CdZnSe2 in P3m1, As substituting for Se (next to 3 Cd and 1 Zn), 1 in 18 | r2SCAN meta-GGA | unit-cell parameter a 4.141 Å | cell parameter along the c axis 6.921 Å | ⟨d⟩ from the doped site to its 4 NNs 2.532 Å | atomic volume change ΔΩ/Ω$_0$ -0.168 %
LaAlGe (lanthanum aluminum germanide) in I4$_1$md | DFT-LDA (remark: doubtful: it includes the strain energy of another functional's geometry) | enthalpy of formation -0.74 eV/atom
tetradymite-type Bi2Te2Se in R-3m, sheet, 1 layer | vdW-DF2 | cleavage energy E$_{cl}$ 0.25 J m-2
SnGe in F-43m, neutral Sn vacancy, 32-atom cell, Sn-rich | PET-MAD-S 1.6 (machine-learned potential) | formation energy 2.92 eV
rutile germanium dioxide(001) surface in P4$_2$/mnm, film 4.4 angstroms in thickness | HSE06@PBE | calculated bandgap energy 1.97 eV [experimental value: bulk GeO2 (rutile, P42/mnm): band gap 4.68 eV (10 K, optical absorption)]
PtPdSe$_2$S$_2$ in P$\bar{1}$ | DFT (PBEsol) | theoretical density 7.011 g cm⁻³ | mean nearest-neighbour distance 2.297 Å | unit-cell parameter a 5.545 Å | lattice constant b 5.681 Å | average nearest-neighbor distance around Pd (CN = 4) 2.383 Å | average nearest-neighbor distance around Pt (CN = 4) 2.371 Å
C15 Fe$_2$Lu in Fd$\bar{3}$m, point defect Cu$_\text{Fe}$, x_Cu = 6.25% | DFT (PBE) | unit-cell parameter a 7.183 Å | ⟨d⟩ from the doped site to its 6 NNs 2.593 Å | atomic volume change ΔΩ/Ω$_0$ 1.524 %
SnGe2 in Cm | DFT (PBEsol) | DOS near E$_F$ (about ±0.4 eV) 0.092 states/eV per atom
Sn$_2$TiHfS$_5$Se$_3$ in Pm | PET-OMAD-S (machine-learned potential) (remark: doubtful: it includes the strain energy of another functional's geometry) | energy of mixing ΔE$_{mix}$ (reference states: Ti$_2$Sn$_2$S$_5$Se$_3$ and Hf$_2$Sn$_2$S$_5$Se$_3$, both in space group Pm) -2.493 meV/atom
AlScGaInO$_6$ in Cm | revPBE | enthalpy of formation -2.33 eV/atom
LiInSe2 in Pna21, (010) surface, 8.4 Å film | PBEsol+D3(BJ) | EA 4.13 eV
Ga$_2$Al$_4$PAs$_2$Sb$_3$ in Pm | DFT-LDA | enthalpy of formation -0.29 eV/atom